Simulation summary

At the GGA-PBEsol level, the Ga_Cd defect in Sr2CdO3 (Imm2) (1 in 5) shows a lattice constant a of 3.595 Å, a lattice constant b of 14.67 Å, a lattice constant c of 3.605 Å, a mean distance from the doped site to its 6 nearest neighbours of 2.169 Å and a change in volume per atom of 2.073 %.
According to GGA-PBEsol, a (110)-oriented film of ruthenium diboride (about 7 Å thick) has a lattice constant a of 4.025 Å, a lattice constant b of 5.436 Å, a mean distance to the nearest neighbour of 1.882 Å and a height between the outermost atoms of 5.526 Å.
At the r²SCAN level, P substituting for N in NaBa4B3N6 (Im-3m) (1 in 12) shows a lattice constant a of 8.045 Å, a mean distance from the doped site to its nearest neighbour of 1.754 Å and a change in volume per atom of 5.101 %.
At the r²SCAN level, MoFeIr6 (P4/mmm) (remark: not the ground state) shows a lattice constant a of 3.843 Å and a lattice constant c of 7.664 Å.
At the r²SCAN level, V3Pd2 (I4/mmm) shows a lattice constant a of 2.977 Å and a lattice constant c of 15.68 Å.
According to r²SCAN, Hf3Rh2PdAl3 (P31m) has a lattice constant a of 7.134 Å and a lattice constant c of 3.466 Å.
According to r²SCAN, the Cd_Ge defect (next to 6 Pd and 3 Ti) in TiPdGe (P-62m) (1 in 9) has a lattice constant a of 6.620 Å, a lattice constant c of 3.749 Å, a mean distance from the doped site to its 9 nearest neighbours of 2.708 Å and a change in volume per atom of 1.702 %.
According to r²SCAN, Zr2N2Te (P-3m1) has a lattice constant a of 3.697 Å and a lattice constant c of 7.091 Å.
According to r²SCAN, Nb2Ni2GeSi (P4mm) has a lattice constant a of 3.584 Å and a lattice constant c of 6.475 Å.
At the GGA-PBEsol level, LiEuPSe4 (Ama2) shows a lattice constant a of 9.643 Å, a lattice constant b of 9.727 Å and a lattice constant c of 7.217 Å. Experimentally, it has a = 10.559, b = 10.415, c = 6.492 Å (crystal structure refinement, on the paper's own axes).
According to r²SCAN, NbW4Mo (Cmm2) has a lattice constant a of 3.179 Å, a lattice constant b of 4.503 Å, a lattice constant c of 13.54 Å, a density of 15.84 g/cm³, a mean distance to the nearest neighbour of 2.732 Å and a shortest distance between two atoms of 2.719 Å.
At the HSE06 level, As substituting for P in KPO2F2 (Pnma) (1 in 4) shows a lattice constant a of 8.152 Å, a lattice constant b of 6.278 Å, a lattice constant c of 7.907 Å, a mean distance from the doped site to its 4 nearest neighbours of 1.672 Å and a change in volume per atom of 2.441 %.
At the r²SCAN level, Ag4GaSn (C2/m) shows a lattice constant a of 7.161 Å, a lattice constant b of 17.59 Å and a lattice constant c of 4.759 Å.
According to r²SCAN, NaSrBO3 (P21/c) has a lattice constant a of 5.320 Å, a lattice constant b of 9.240 Å and a lattice constant c of 6.034 Å.
At the HSE06 level, vanadium incorporated on the Cr sublattice in scheelite-type strontium chromate (12.5% V) shows a lattice constant a of 5.210 Å, a lattice constant c of 12.38 Å, a mean distance from the doped site to its 4 nearest neighbours of 1.697 Å and a change in volume per atom of 0.449 %.
According to r²SCAN, the Zn_Pt defect in Sc4RhPt2Pd (R-3m) (1 in 8) has a lattice constant a of 4.624 Å, a lattice constant c of 22.66 Å, a mean distance from the doped site to its 8 nearest neighbours of 2.851 Å and a change in volume per atom of 0.271 %.